{"formula": "Bi2S2Se", "sg": "R-3m", "xc": "rev-vdW-DF2", "net magnetic moment μ [μB per atom]": 0.00}
{"formula": "PbTi3O7", "sg": "P21/m", "case": "(011) surface", "xc": "r²SCAN", "specific surface energy [J/m²]": 0.70}
{"formula": "Mg4O5V", "sg": "I4/m", "case": "temperature: 300", "xc": "Boltzmann equation in PET-OMat, on a structure that the potential relaxed and DFT didn't", "remark": "without scattering by spins", "mean lattice thermal conductivity κ_L at 300 K (BTE, machine learning potential) [W/m-K]": 22.33, "BTE-calculated κ_latt in the direction of easiest heat flow at 300 K (ML interatomic potential) [W/m-K]": 24.07, "Boltzmann-transport lattice thermal conductivity κ_l along the poorest-conducting direction at 300 K from a machine-learned force field [W/m-K]": 21.46, "lattice thermal conductivity anisotropy ratio κ_max/κ_min at 300 K (BTE, machine-learned potential)": 1.12, "isotopically pure mean κ_L at 300 K (MLIP, BTE) [W/m-K]": 23.14, "MLIP lattice thermal conductivity in the a direction at 300 K from the phonon BTE [W/m-K]": 21.46}
{"formula": "Zr2SnO6", "sg": "P-31m", "xc": "HSE06 with independent particles", "Abbe number from the HSE06 band structure": 35.4, "ion-clamped IPA dielectric constant computed on HSE06 bands": 4.09, "optical absorption coefficient at 193 nm (HSE06 bands) [per μm]": 54.67}
{"formula": "BGeNaO4", "sg": "I-4", "xc": "r²SCAN", "bulk modulus K [GPa]": 97}
{"formula": "CuSi4Ti2", "sg": "Cmcm", "xc": "r²SCAN", "rigidity modulus [GPa]": 109, "modulus of elasticity in tension [GPa]": 260}
{"formula": "O7Pt2Sc2", "sg": "Fd-3m", "xc": "r²SCAN", "absolute ratio of negative- to positive-Grüneisen mode contributions to thermal expansion at 300 K, calculated with r²SCAN [%]": 0.00, "fully quasi-harmonic mean linear thermal expansivity at T = 300 K computed with r2SCAN [×10⁻⁶ K⁻¹]": 7.6, "r2SCAN linear thermal expansion coefficient (LTEC) along the direction of maximum expansion at 300 K [×10⁻⁶ K⁻¹]": 7.3, "lowest linear thermal expansion coefficient in any direction at 300 K (r2SCAN) [×10⁻⁶ K⁻¹]": 7.3, "thermal expansion coefficient along the axis of lowest expansion at 300 K calculated with r2SCAN [×10⁻⁶ K⁻¹]": 7.3}
{"formula": "AlIn3P4", "sg": "P-43m", "xc": "Boltzmann equation in r2SCAN+rVV10", "max-to-min anisotropy ratio of the phonon thermal conductivity at 300 K from r²SCAN BTE calculations": 1.00, "κ_lat along the lowest-conductivity axis (T = 300 K, BTE, r²SCAN) [W/m-K]": 37.70, "mode-averaged phonon linewidth normalized by frequency at 300 K in r2SCAN with van der Waals corrections [%]": 0.5, "isotropic average of the lattice thermal conductivity tensor at 300 K (Boltzmann transport, r2SCAN meta-GGA) [W/m-K]": 37.70}
{"formula": "Ca2O8Zr3", "sg": "C2/m", "xc": "r²SCAN", "lattice thermal conductivity along the most conductive direction at 300 K (r2SCAN) [W/m-K]": 7.36}
{"formula": "Ga2O7Ti2", "sg": "P21/c", "xc": "r²SCAN", "calculated density [g/cm^3]": 4.18, "E_hull (compound itself excluded from the hull) [meV atom⁻¹]": 97, "E_coh per atom [eV/atom]": 5.84}
{"formula": "O7Si2Tl6", "sg": "P-3", "xc": "G₀W₀@r2SCAN, before the exciton", "calculated G₀W₀ quasiparticle gap (excitonic effects neglected) [eV]": 2.94}
{"formula": "Ga2GeTe", "sg": "I-42d", "xc": "Slack's formula on r2SCAN's elastic constants", "phonon thermal conductivity at T = 300 K (Slack model) [W/m-K]": 6.8}
{"formula": "MoNb2Os", "sg": "F-43m", "xc": "r²SCAN", "rigidity modulus [GPa]": 122, "modulus of elasticity in tension [GPa]": 317}
{"formula": "AlGaO3", "sg": "R32", "lab value": "AlGaO3 (alloy, R-3c): band gap = 6.45 eV (film, XPS energy-loss onset)", "xc": "HSE06", "calculated bandgap energy [eV]": 6.03}
{"formula": "HgMg2Te3", "sg": "Cc", "xc": "G₀W₀@r2SCAN", "calculated E_g (G0W0, target gap for shifting the spectrum) [eV]": 2.51, "quasi-particle gap from single-shot GW [eV]": 2.51}
{"formula": "MgHg4Te5", "sg": "I-4m2", "xc": "r²SCAN", "formation energy per atom [eV/atom]": -0.37}
{"formula": "Cu2Sr", "sg": "P6/mmm", "case": "spin-orbit: if heavy", "xc": "r²SCAN", "r2SCAN resistivity of a square wire of width 8 nm at 300 K, including any spin-orbit correction [μΩ cm]": 16.8}
{"formula": "β-calcium tetraborate", "xc": "Boltzmann equation in r2SCAN", "ratio of coherence conductivity κ_c to total lattice thermal conductivity κ_L at 300 K (BTE with the r2SCAN functional) [%]": 5.68, "max-to-min anisotropy ratio of the phonon thermal conductivity at 300 K from r²SCAN BTE calculations": 1.76, "κ_lat along the lowest-conductivity axis (T = 300 K, BTE, r²SCAN) [W/m-K]": 5.94, "average relative linewidth ⟨Γ/ω⟩ at 300 K from the r2SCAN phonon Boltzmann equation [%]": 1.04, "r²SCAN-calculated mean κ_ph at 300 K [W/m-K]": 8.88}
{"formula": "Al14Ca11O32", "sg": "C2", "case": "(10-1) surface", "xc": "r²SCAN", "remark": "perhaps lowered by a distortion", "specific surface energy [J/m²]": 1.71}
{"formula": "Pd3Tl2S2", "sg": "R-3m", "xc": "r2SCAN+rVV10", "net transport spin polarization along the majority-spin direction [%]": 0.00, "Fermi velocity (RMS average) [10⁵ m/s]": 3.76, "minimum plasma frequency over all directions [eV]": 2.76, "product of bulk resistivity and electron mean free path [10⁻¹⁶ Ω m²]": 24.9, "minimum ρλ over the transport axes [10⁻¹⁶ Ω m²]": 23.9, "resistivity–mean free path product along the least favorable axis [10⁻¹⁶ Ω m²]": 25.4}
{"formula": "AsTeTh2", "sg": "R-3m", "xc": "r2SCAN+rVV10", "calculated density [g/cm^3]": 9.50, "E_hull (compound itself excluded from the hull) [meV atom⁻¹]": 3, "E_coh per atom [eV/atom]": 6.00, "density of states at the Fermi level [per eV per atom]": 0.77}
{"formula": "Ga2Te2S", "sg": "Cc", "xc": "strained cells' levels (r2SCAN, without spin-orbit coupling)", "valence-band deformation potential [eV]": 1.8}
{"formula": "CuGaMn", "sg": "P63/mmc", "xc": "r2SCAN+rVV10, with independent particles", "film k at 365 nm": 3.14, "refractive index n of the film at 365 nm": 2.43}
{"formula": "HOSY", "sg": "P21/m", "xc": "Boltzmann equation in r2SCAN", "average relative linewidth ⟨Γ/ω⟩ at 300 K from the r2SCAN phonon Boltzmann equation [%]": 8.37}